trigonal Mg5HgS4Te2 [P3m1] by r²SCAN => orientationally averaged effective hole mass (harmonic average) 0.512 m_e
orthorhombic TaRuP [Pnma] by MS-PBEl => density of states within about 0.4 eV of the Fermi energy 0.329 states/eV per atom
orthorhombic CaMnO3 [Cmcm] by vdW-DF2 (remark: doubtful) => average electron effective mass 1.64 m_e
monoclinic Ca2HfSnPN3 [Pm] by MACE-MPA-0 (machine-learned potential) => heat of formation -0.83 eV/atom
monoclinic Rh2FeSe6 [C2/m] by AM05 => calculated band gap 0.00 eV
tetragonal Ac2HfN2S2 [I4/mmm] by r2SCAN+SOC => orientationally averaged effective hole mass (harmonic average) 0.353 m_e
orthorhombic TaAlRu [Pmma] by r²SCAN => heat of formation -0.35 eV/atom
monoclinic YAlN2 [C2/m] by GGA-PBEsol => average electron effective mass 0.32 m_e
α-TeO2 [P41212], uniaxial strain ∥ [001]: +2% by LDA => energy difference ΔE with respect to the unstrained lattice 2.026 meV per atom, uniaxial normal stress (compression negative) 2.561 GPa
tetragonal FeRhPdMn [I-4m2] by r²SCAN (remark: doubtful: it relaxed to a cell whose proportions differ from the given one's by over 8%) => mean atomic volume 14.0 Å³ per atom
Sc4Pd3In [R-3m] by PET-OMat-S (machine-learned potential) => C44 20.62 GPa, Poisson's ratio (Voigt–Reuss–Hill average) 0.374, speed of sound (longitudinal, polycrystalline) 4.464 km s⁻¹, transverse wave speed cT in a polycrystalline solid 2.003 km s⁻¹, ΘD (elastic) 250.6 K
cubic MoZn12 [Im-3] by r²SCAN => mean atomic volume 15.1 Å³ per atom
Mn5Au [P-62m] by vdW-DF-cx => density of states within about 0.2 eV of the Fermi energy 1.288 states/eV per atom, spin polarization P close to the Fermi level -65.86 %, max. atomic spin moment ms 3.623 Bohr magnetons
trigonal Cd2Hg2STe3 [P3m1], -0.5% (0001) biaxial strain by r²SCAN => a-axis lattice constant 4.509 angstrom, unit-cell edge length c 14.87 angstrom, density 6.600 g cm⁻³, ⟨dNN⟩ 2.727 angstrom, shortest Hg nearest-neighbour distance 2.687 angstrom, largest Hg–ligand distance in the first coordination shell 2.849 angstrom
CdTe [P-3m1] by rev-vdW-DF2 => bulk modulus K 20 GPa; vs experimental value: CdTe (zincblende, F-43m): bulk modulus = 42 GPa (powder, high-pressure XRD)
Cd4Hg2SeTe5 [Cm] by PET-OMat-S (machine-learned potential) => GH 13.15 GPa, polycrystalline Young's modulus (Hill) 35.05 GPa, Poisson's ratio (Voigt–Reuss–Hill average) 0.333, speed of sound (longitudinal, polycrystalline) 2.926 km s⁻¹, transverse wave speed cT in a polycrystalline solid 1.466 km s⁻¹, ΘD (elastic) 149.0 K